{"formula": "Ba2B10O17", "sg": "P-1", "xc": "optB86b-vdW", "lattice constant a [Å]": 6.728, "lattice constant b [Å]": 9.830, "lattice constant c [Å]": 9.986, "cell angle α [degrees]": 77.24, "cell angle β [degrees]": 83.42, "cell angle γ [degrees]": 73.71}
{"formula": "Li2ZnSnSe4", "sg": "Pc", "xc": "AM05", "lattice constant a [Å]": 6.727, "lattice constant b [Å]": 7.062, "lattice constant c [Å]": 10.747, "cell angle β [degrees]": 128.71, "experiment": "a = 6.685, b = 7.03 Å (single crystal, 296 K, single-crystal X-ray diffraction, on the paper's own axes)"}
{"formula": "tellurobismuthite (Bi₂Te₃)", "xc": "optB86b-vdW, Reuss's bound, as under hydrostatic pressure", "bulk modulus [GPa]": 27, "experiment": "bulk modulus 32.5 GPa (alpha, rhombohedral tetradymite)"}
{"formula": "Sr2CdGe2OS6", "sg": "P-421m", "xc": "r²SCAN", "formation energy [eV/atom]": -1.4}
{"formula": "Sm₄GaSbS₉", "sg": "Aea2", "case": "using the r²SCAN-relaxed structure", "xc": "B3LYP", "remark": "4f levels left out", "theoretical least direct gap [eV]": 3.55, "experiment": "band gap 2.23 eV (orthorhombic)"}
{"formula": "tetragonal WB", "xc": "PBE+D3", "bulk modulus [GPa]": 361, "experiment": "bulk modulus 381 GPa (powder, radial X-ray diffraction in a diamond anvil cell to 36 GPa)"}
{"formula": "K3Ta2AsSe11", "sg": "Cc", "xc": "DFT-LDA", "formation energy [eV/atom]": -0.7}
{"formula": "PdPb₂", "sg": "I4/mcm", "xc": "r²SCAN", "cohesive energy [eV per atom]": 3.45}
{"formula": "Cs₂MgGe₃Se₈", "sg": "P2₁2₁2₁", "xc": "PBE0", "theoretical least direct gap [eV]": 3.34, "experiment": "band gap 2.04 eV (orthorhombic)"}
{"formula": "H₄B₂O₄", "sg": "P2₁/c", "xc": "revPBE", "remark": "it relaxed far from the starting structure", "lattice constant a [Å]": 12.290, "lattice constant b [Å]": 7.836, "lattice constant c [Å]": 10.216, "cell angle β [degrees]": 140.59}
{"formula": "hauerite (MnS₂)", "sg": "Pa3̄", "xc": "HSEsol", "theoretical least direct gap [eV]": 2.32}
{"formula": "YB4", "sg": "P4/mbm", "xc": "r2SCAN0", "formation energy [eV/atom]": -0.7, "experiment": "formation enthalpy -261.7 kJ/mol (UB4 type, 298 K, reaction calorimetry with Pt)"}
{"formula": "cubic CeO₂", "xc": "BEEF-vdW", "lattice constant a [Å]": 5.503, "experiment": "a = 5.407 Å (298 K, diffraction)"}
{"formula": "Na₂B₈O₁₃", "sg": "P2₁/c", "xc": "revPBE", "remark": "it relaxed far from the starting structure", "lattice constant a [Å]": 8.823, "lattice constant b [Å]": 18.324, "lattice constant c [Å]": 6.755, "cell angle β [degrees]": 93.11}
{"formula": "Na₂Ti₃O₇", "sg": "P2₁/m", "xc": "revPBE+D3", "volume [Å³/atom]": 12, "experiment": "volume 12.16 Å³/atom (diffraction)"}
{"formula": "Bi4Ge3O12", "sg": "I-43d", "xc": "rVV10", "volume [Å³/atom]": 16, "experiment": "volume 15.22 Å³/atom (diffraction)"}
{"formula": "Nd₁₀OSe₁₄", "sg": "I4₁/acd", "xc": "r2SCANh", "lattice constant a [Å]": 15.712, "lattice constant c [Å]": 20.781, "experiment": "a = 15.598, c = 20.629 Å (293 K, diffraction)"}
{"formula": "hcp Zn", "sg": "P63/mmc", "xc": "GGA-PBE", "volume [Å³/atom]": 15, "experiment": "volume 15.21 Å³/atom (diffraction)"}
{"formula": "rock salt PdH", "xc": "revPBE", "volume [Å³/atom]": 9, "experiment": "volume 8.12 Å³/atom (diffraction)"}
{"formula": "LiNb3O8", "sg": "P21/c", "xc": "revPBE", "volume [Å³/atom]": 12, "experiment": "volume 11.40 Å³/atom (diffraction)"}
{"formula": "inverse spinel Fe₂TiO₄", "sg": "Imma", "xc": "HSE06+D3", "remark": "D3 may have made this false", "theoretical band gap [eV]": 1.2, "experiment": "Fe2TiO4 (Fd-3m): band gap 2.12 eV"}
{"formula": "goslarite (ZnSO₄·7H₂O)", "xc": "PBE+D3", "formation energy [eV/atom]": -1.2, "experiment": "formation enthalpy -3077 kJ/mol for ZnSO4(H2O)7 (orthorhombic)"}
{"formula": "Tl₂Hg₃Se₄", "sg": "C2/c", "case": "geometry optimized at the r²SCAN+rVV10 level", "xc": "DD-RSH-CAM with spin-orbit coupling", "theoretical band gap [eV]": 1.8, "experiment": "optical gap 1.57 eV (at an unstated temperature)"}
{"formula": "kyawthuite (BiSbO₄)", "xc": "PBE+D3", "electronic permittivity": 5.62}